First-principles data

1. Pt₃Au₂ (P-3m1), +3% isotropic strain within the (11-20) plane: r2SCAN lattice parameter a 2.841 angstrom, lattice parameter c 12.29 angstrom, density ρ 19.47 g/cc, ⟨dNN⟩ 2.725 angstrom, shortest Pt–neighbor distance in the first coordination shell 2.725 angstrom, distance from platinum to the furthest atom in its first coordination sphere 2.971 angstrom
2. NaAlSe₂ (C2/c): HSE06 lattice parameter a 8.753 angstrom, unit-cell edge length b 9.352 angstrom, lattice parameter c 6.229 angstrom, density ρ 3.370 g/cc, ⟨dNN⟩ 2.536 angstrom, β angle of the conventional unit cell 126.5 °
3. Mg2Zn2S3Te (Amm2), at 3 GPa: HSE06 lattice parameter a 3.963 angstrom, unit-cell edge length b 8.029 angstrom, lattice parameter c 11.32 angstrom, density ρ 3.719 g/cc, ⟨dNN⟩ 2.399 angstrom, shortest S–neighbor distance in the first coordination shell 2.351 angstrom
4. LuNi₄Au (F-43m): r2SCAN lattice parameter a 6.845 angstrom, density ρ 12.56 g/cc, ⟨dNN⟩ 2.551 angstrom; vs experiment: a = 6.948 Å (MgSnCu4 type, X-ray powder diffraction)
5. AgTeO (P1): PBEsol lattice parameter a 4.197 angstrom, unit-cell edge length b 4.602 angstrom, lattice parameter c 6.451 angstrom, density ρ 7.192 g/cc, ⟨dNN⟩ 2.183 angstrom, shortest O–neighbor distance in the first coordination shell 1.895 angstrom
6. BaMgHg₂Al₂ (P-3m1): r2SCAN lattice parameter a 4.625 angstrom, lattice parameter c 8.081 angstrom, density ρ 6.842 g/cc, ⟨dNN⟩ 2.902 angstrom
7. epsilon-TaN (P-62m): r2SCAN lattice parameter a 5.201 angstrom, lattice parameter c 2.909 angstrom, density ρ 14.25 g/cc, ⟨dNN⟩ 2.082 angstrom, shortest Ta–neighbor distance in the first coordination shell 2.040 angstrom, distance from tantalum to the furthest atom in its first coordination sphere 2.164 angstrom; vs experiment: a = 5.196, c = 2.911 Å (diffraction), density 13800 kg/m³, or 13.8 g/cm³ (ε, hexagonal)
8. SiTe₂ (Ibam): r2SCAN+D3(BJ) lattice parameter a 6.772 angstrom, unit-cell edge length b 9.558 angstrom, lattice parameter c 6.435 angstrom, density ρ 4.518 g/cc, ⟨dNN⟩ 2.522 angstrom, shortest Si–neighbor distance in the first coordination shell 2.522 angstrom; vs experiment: SiTe2 (CdI2 type, P-3m1): density 4.39 g/cm³ (pycnometry)
9. In4AsSb3 (Pmm2), -1% biaxial strain in the (001) plane: r2SCAN lattice parameter a 4.513 angstrom, unit-cell edge length b 9.046 angstrom, lattice parameter c 6.500 angstrom, density ρ 5.629 g/cc, ⟨dNN⟩ 2.739 angstrom, shortest Sb–neighbor distance in the first coordination shell 2.807 angstrom
10. PbNb₂O₆ (C2/m), +3% isotropic strain within the (001) plane: HSE06 lattice parameter a 10.31 angstrom, unit-cell edge length b 3.969 angstrom, lattice parameter c 7.509 angstrom, density ρ 5.882 g/cc, ⟨dNN⟩ 1.944 angstrom, shortest Pb–neighbor distance in the first coordination shell 2.533 angstrom; vs experiment: unstrained PbNb2O6 (phase not stated): density 6.6 g/cm³ (298 K)
11. rhombohedral Bi (R-3m), -1.5% uniaxial strain along [1-100]: r2SCAN lattice parameter a 4.490 angstrom, lattice parameter c 12.46 angstrom, density ρ 9.480 g/cc, ⟨dNN⟩ 3.057 angstrom, shortest Bi–neighbor distance in the first coordination shell 3.057 angstrom, distance from bismuth to the furthest atom in its first coordination sphere 3.638 angstrom; vs experiment: unstrained Bi (hexagonal axes, R-3m): a = 4.55 Å; unstrained Bi (rhombohedral, R-3m): density 9.78 g/cm³ (293 K)
12. ordered Cd₀.₅Zn₀.₅Te (Pmm2), -1% isotropic strain within the (001) plane: HSE06 lattice parameter a 4.434 angstrom, unit-cell edge length b 4.434 angstrom, lattice parameter c 19.41 angstrom, density ρ 5.653 g/cc, ⟨dNN⟩ 2.721 angstrom, shortest Te–neighbor distance in the first coordination shell 2.673 angstrom
13. Mn (R-3m), at 10 GPa: r2SCAN lattice parameter a 2.433 angstrom, lattice parameter c 17.75 angstrom, density ρ 9.025 g/cc, ⟨dNN⟩ 2.419 angstrom, shortest Mn–neighbor distance in the first coordination shell 2.419 angstrom, distance from manganese to the furthest atom in its first coordination sphere 2.433 angstrom; vs experiment: Mn (alpha, I-43m) at ambient pressure: density 7.44 g/cm³ (293 K)
14. Co2RhNi3Zn6 (Immm): r2SCAN lattice parameter a 4.053 angstrom, unit-cell edge length b 5.743 angstrom, lattice parameter c 12.16 angstrom, density ρ 9.258 g/cc, ⟨dNN⟩ 2.454 angstrom
15. SrAg₄Zn (P-6m2): r2SCAN lattice parameter a 5.764 angstrom, lattice parameter c 4.397 angstrom, density ρ 7.672 g/cc, ⟨dNN⟩ 2.843 angstrom, mean nearest-neighbour (NN) distance of zinc for a coordination number of 6 2.739 angstrom
16. TaNbPt2S6Se2 (Cm), -4.5% biaxial strain in the (001) plane: rVV10 lattice parameter a 10.96 angstrom, unit-cell edge length b 6.750 angstrom, lattice parameter c 8.301 angstrom, density ρ 7.324 g/cc, ⟨dNN⟩ 2.444 angstrom, shortest Nb–neighbor distance in the first coordination shell 2.385 angstrom